RuNbO4 [C2/m] by r2SCAN (remark: the magnetic order is undecided) → net spin moment 0.17 μ_B/atom
rhombohedral Zr8C4N [R-3m, rhombohedral] by r2SCAN with the coupling to phonons → Sommerfeld constant from r2SCAN with any spin-orbit coupling correction included 10.35 mJ/(mol K²)
beta-Gd2Mo3O12 [P-421m, tetragonal] by r2SCAN → maximum longitudinal piezoelectric coefficient d33 2.0 pC/N, maximum longitudinal piezoelectric stress coefficient 0.10 C m⁻², maximum effective transverse piezoelectric coefficient e31,f 0.16 C m⁻², dh 0.0 pC/N, highest piezoelectric charge constant in shear 5.2 pC/N
BaSrCeZrO6 [P-1], (1-10) surface by r2SCAN → surface formation energy 0.99 J m-2
tetragonal Cu2CdO4 [I41/a, tetragonal] by PBEsol with ACBN0's U's → site-averaged ACBN0 Hubbard correction U for the p manifold of the anion with the highest electronegativity 3.4 eV
rhombohedral Sc2(CN2)3 [R-3c, rhombohedral] by r2SCAN+rVV10 → largest longitudinal-mode acousto-optic figure of merit 5.92 10⁻¹⁵ s³/kg, max. Brillouin FOM (n⁷p²/ρv) 591.5 10⁻⁹ m² s/kg, pressure dependence of the mean index of refraction d⟨n⟩/dP 7.31 10⁻³ per GPa, maximum stress-optic constant C 29.1 per TPa
tetragonal MgAl2GeN4 [I-42m, tetragonal] by MPB, on r2SCAN with the gap of HSE06 → minimum center-to-center spacing of two waveguides at a wavelength of 450 nm 723 nm
hexagonal W3MoS8 [P-6m2, hexagonal] by HSE06 → theoretical Eg 1.37 eV [experimental value: Mo0.25W0.75S2 (alloy, P63/mmc): optical gap = 1.9 eV (1 layer, reflectance contrast at room temperature)]
tetragonal MgCdSe2 [P-4m2, tetragonal] by r2SCAN → V/N 27.5 Å³ per atom
trigonal Ti2TaC3 [P-3m1, trigonal] by r2SCAN → net spin moment 0.00 μ_B/atom
hexagonal Ba4Zn3Ga5 [P-6m2, hexagonal] by r2SCAN → E_f -0.43 eV atom⁻¹
orthorhombic TlIn2GaTe4 [I222, orthorhombic] by r2SCAN → D_calc 6.46 g cm⁻³, E_hull (compound itself excluded from the hull) 57 meV per atom, E_coh per atom 2.77 eV atom⁻¹
orthorhombic ScCoSn [Pnma, orthorhombic] by Meep, on r2SCAN → wire-grid polarisation extinction ratio for 248 nm light 30.9 dB, WGP transmittance at 248 nm 45 %
double perovskite Ca2FeIrO6(10-1) surface by r2SCAN (remark: may be polar) → surface formation energy 1.37 J m-2
Pt6Cd2B [Fm-3m] by r2SCAN → E_f -0.39 eV atom⁻¹
orthorhombic CaTi2O4(130) surface [Cmcm, orthorhombic] by r2SCAN+rVV10 → work function 1.41 eV
monoclinic Th(TeO3)2 [P21/c, monoclinic] by r2SCAN → G 26 GPa, elastic modulus 66 GPa
tetragonal Cd3BeS4 [I-42m, tetragonal] by a thermal average over PBEsol's bands (fitted to HSE06's, with spin-orbit coupling) → HSE06 hole conductivity mass m*_cond 0.991 mₑ
parsonsite (Pb2UO2(PO4)2) by r2SCAN → E_f -2.48 eV atom⁻¹
tetragonal CdBe4Te5 [I-4, tetragonal], temperature: 300 by r2SCAN+rVV10 → c-axis κ_lat at 300 K from first-principles Boltzmann transport (r²SCAN) 11.26 W m-1 K-1
TiVSnC [P63mc] by r2SCAN+rVV10 → E_f -0.62 eV atom⁻¹
Sr6YMn(BO3)6 [P-1] by r2SCAN+U (remark: the magnetic order is undecided) → largest atomic magnetic moment 3.40 μB, magnetization 0.12 T, energy advantage of parallel spin alignment over the best alternative arrangement 0.0 meV per magnetic atom
CrTiTaO6 [P-421m] by r2SCAN+U → G 117 GPa, elastic modulus 300 GPa
tetragonal BaNd2ZnO5(101) surface [I4/mcm, tetragonal] by r2SCAN → surface formation energy 1.22 J m-2